DFT results

- Mg3WN4 in I4/mmm: HSE net magnetization 0.00 μ_B/atom
- Pb2GeC12F6 in P1: r²SCAN heat of formation -1.02 eV per atom
- TlReCl6 in P42/mmc: r²SCAN+rVV10 heat of formation -0.98 eV per atom
- Na3AuS2 in R-3c: r²SCAN average volume per atom 23.1 A^3/atom; vs experiment: volume 23.31 Å³/atom (diffraction)
- Ba3CdHf4O12 in Amm2: HSE net magnetization 0.00 μ_B/atom
- MnFeSi in Pnma, no spin: r²SCAN D_calc 7.05 g/cc, cohesive energy per atom 4.06 eV per atom, DOS at the Fermi level 1.51 per eV per atom
- Fe6O7F in Cm: r²SCAN+U heat of formation -1.70 eV per atom
- ordered Sr0.5Ca0.5I2 in I-4m2: r²SCAN+rVV10 net magnetization 0.00 μ_B/atom
- Na2PbP4O12 in P4/nbm: HSE computed Eg 6.56 eV
- GdMgRh2 in Fm-3m: GGA-PBE average volume per atom 18.0 A^3/atom
- KAsF6 in R-3: r²SCAN average volume per atom 13.8 A^3/atom; vs experiment: volume 14.17 Å³/atom (291 K, diffraction)
- Li2SiO3 in P31: r²SCAN average volume per atom 9.8 A^3/atom; vs experiment: Li2SiO3 (Cmc21): volume 9.83 Å³/atom (298 K, diffraction)